Crystal & Symmetry & Case & observed & Theory & Result \\
\hline
ULi4O5 & I4/m & - & - & r²SCAN & magnetic moment per atom 0.00 μB/atom \\
CsRbBr5Cl & P21/m & no spin & - & r2SCAN+rVV10 & theoretical smallest valence-to-conduction band separation at the same k-point 2.56 eV \\
Na2SbAsSe4 & P1 & - & - & r2SCAN+rVV10 & ΔEf -0.69 eV atom⁻¹ \\
K2Au3Pb & Pmma & - & - & LDA & V/N 26.7 Å³ per atom \\
Na3HO & R3c & - & - & rev-vdW-DF2 & magnetic moment per atom 0.00 μB/atom \\
IrCsS2 & P63/mmc & - & - & HSE & theoretical smallest valence-to-conduction band separation at the same k-point 2.38 eV; theoretical band gap including spin-orbit coupling 2.26 eV \\
potassium tetraperoxovanadate & I-42m & - & - & r2SCAN, for one domain at 0 K & absolute c-axis piezoelectric strain coefficient d33 0.0 pC/N \\
InTlTe & P-3m1 & - & - & r2SCAN+rVV10 & magnetic moment per atom 0.00 μB/atom \\
KNbO3 & Pnma & - & - & r²SCAN & frequency of the lowest-lying optical mode 109 cm-1; frequency of the softest polar mode 174 cm-1; width of the negative-permittivity region between 30 and 330 cm⁻¹ 93 cm-1 \\
shandite-type Pb2Pd3Se2 & - & - & - & GGA-PBEsol & ΔEf -0.41 eV atom⁻¹ \\
palladium monotelluride & Fm-3m & - & PdTe (P63/mmc): formation enthalpy = -9 kcal/mol (298 K) & r²SCAN & ΔEf -0.29 eV atom⁻¹ \\
Nb4N3 & P-3m1 & - & Nb4N3 (tetragonal, I4/mmm): band gap = 0 eV (a metal, no gap) & GGA-PBEsol & theoretical energy band gap 0.00 eV \\
Cs2Se3S2 & Cmc21 & - & - & r²SCAN & magnetic moment per atom 0.00 μB/atom \\
calcium hexafluorozirconate & R-3 & - & - & r2SCAN+rVV10 & V/N 15.9 Å³ per atom \\
lithium amide & I-4 & - & - & HSE & theoretical energy band gap 5.04 eV \\
ZnSrCl4 & I41/a & - & - & r2SCAN+rVV10 & theoretical energy band gap 5.21 eV \\
CdMoTi2 & P4/mmm & - & - & isotropic Eliashberg theory in PBEsol & isotropic Eliashberg Tc 0.9 K \\
TeSeO4 & Ima2 & - & TeSeO4 (Cc): density = 4.927 g/cm³ (X-ray diffraction) & r²SCAN & crystallographic density Dx 4.76 g/cm³; E_compound − E_competing phases -11 meV/atom; crystal binding energy relative to isolated atoms 3.59 eV atom⁻¹ \\
TaCu2RbS4 & Pbcm & - & - & r²SCAN & ΔEf -1.03 eV atom⁻¹ \\
BeMgCs2Cl6 & Fm-3m & - & - & HSE & ΔEf -1.76 eV atom⁻¹ \\
InBiF6 & R-3 & - & - & r2SCAN+rVV10 & V/N 15.6 Å³ per atom \\
AlAc3LiS7 & P63 & - & - & r²SCAN & crystallographic density Dx 5.32 g/cm³; E_compound − E_competing phases 59 meV/atom; crystal binding energy relative to isolated atoms 5.07 eV atom⁻¹; DOS(EF) 0.59 per eV per atom \\
NaLuRhH6 & F-43m & - & - & r²SCAN & V/N 9.1 Å³ per atom \\
Pb6O10B3F & Pbcm & - & - & r²SCAN & static k value 16.8 \\
AlGeSe & R-3m & - & - & r2SCAN+rVV10 & VB1–VB2 splitting at the VBM 0.00 eV; minimum CB to CB+1 separation ΔE_min around the CBM 0.21 eV; minimum splitting between the top two valence bands near the VBM 0.00 eV; average in-plane mh* 0.27 m_e \\
Ag3P16I3 & Pmn21 & - & - & r2SCAN, averaged at 300 K & ⟨mh*⟩ 0.37 m_e \\
LiAsTe2 & R-3m & - & - & an optimally tuned hybrid with spin-orbit coupling & theoretical energy band gap 1.03 eV \\
SnZnK7Rb & P3m1 & wavelength: 633, thickness: 10 & - & r²SCAN & reflectance difference between polarizations at 633 nm 11 points \\
Li2SnGeO4 & C2 & - & - & r²SCAN & ΔEf -1.85 eV atom⁻¹ \\
K2LiAlF6 & P-3m1 & - & K2LiAlF6 (Fm-3m): volume = 12.06 Å³/atom (diffraction) & r²SCAN & V/N 13.3 Å³ per atom \\
Zn2PdLi & Fm-3m & - & - & r²SCAN & r2SCAN resistivity of a square wire of width 8 nm at room temperature 17.0 μΩ·cm \\
Fe4OHF7 & P1 & - & - & r2SCAN+U & largest local moment 3.47 μB; μ_0M_s 0.00 T; FM stabilisation energy against the most favourable competing order -17 meV per magnetic atom \\